| Crystal | Space group | System | Theory | Remark | Result | experiment |
|---|---|---|---|---|---|---|
| LaCu2In | Fm-3m | - | r²SCAN | - | cell parameter a 6.853 Å | a = 6.856 Å (diffraction) |
| Fe2CoNi | Pmmm | - | PBEsol | - | cell parameter a 2.475 Å; unit-cell parameter b 3.487 Å; unit-cell edge length c 4.986 Å; density ρ 8.849 g/cm3; mean nearest-neighbour distance 2.472 Å; shortest interatomic distance 2.471 Å | - |
| lithium hexafluoroniobate | R-3 | Mo at the Nb position, 1 out of 4 | PBEsol | - | cell parameter a 5.514 Å; unit-cell edge length c 13.49 Å; average nearest-neighbor distance at the 6-coordinate dopant site 1.888 Å; relative change in mean atomic volume -0.149 % | - |
| delafossite CuInO2 | R-3m | - | PBE | - | cell parameter a 3.360 Å; unit-cell edge length c 17.52 Å | a = 3.292, c = 17.388 Å (diffraction) |
| Ag3Sb | Pmmn | Pb at the Ag position (site 1 of 2), dopant: Pb, 8.33% | PBEsol | - | cell parameter a 4.725 Å; unit-cell parameter b 6.242 Å; unit-cell edge length c 5.366 Å; average nearest-neighbor distance at the 12-coordinate dopant site 3.155 Å; relative change in mean atomic volume 6.196 % | - |
| Te | P3121 | As substituting for Te, 1 in 27 | PBE | doubtful: the k-mesh, or the interpolation on it, may be too coarse | cell parameter a 4.567 Å; unit-cell edge length c 5.931 Å; relative change in mean atomic volume -1.836 % | - |
| H2ZnSiO4 | Pm | Sb substituting for Si, 1 in 4 | PBEsol | - | cell parameter a 4.380 Å; unit-cell parameter b 2.932 Å; unit-cell edge length c 4.963 Å; average nearest-neighbor distance at the 6-coordinate dopant site 2.134 Å; relative change in mean atomic volume 7.707 % | - |
| PtCu2 | P-3m1 | Ni at the Pt position, 1 out of 9 | PBE | - | cell parameter a 2.680 Å; unit-cell edge length c 6.388 Å; average nearest-neighbor distance at the 12-coordinate dopant site 2.653 Å; relative change in mean atomic volume -1.499 % | - |
| vanadium aluminum carbide MAX phase | P63/mmc | - | PBE | - | cell parameter a 2.906 Å; unit-cell edge length c 13.13 Å; density ρ 4.871 g/cm3; mean nearest-neighbour distance 2.197 Å; shortest interatomic distance 2.015 Å | a = 2.91, c = 13.14 Å (powder, XRD), density 4.81 g/cm³ (polycrystal) |
| alpha-germanium | - | - | PBE | - | cell parameter a 5.764 Å | a = 5.646 Å (diamond, 300 K) |
| Nb2W2CN3 | Pm | Mn at the W position (next to 2 C and 4 N), 1 out of 6 | PBEsol | - | cell parameter a 5.653 Å; unit-cell parameter b 2.899 Å; unit-cell edge length c 5.757 Å; average nearest-neighbor distance at the 6-coordinate dopant site 2.236 Å; relative change in mean atomic volume -0.870 % | - |
| CdMgTe2 | P3m1 | - | PBEsol | - | cell parameter a 4.573 Å; unit-cell edge length c 7.460 Å; density ρ 4.816 g/cm3; mean nearest-neighbour distance 2.795 Å; mean bond length at the Mg site for 4-fold coordination 2.789 Å | - |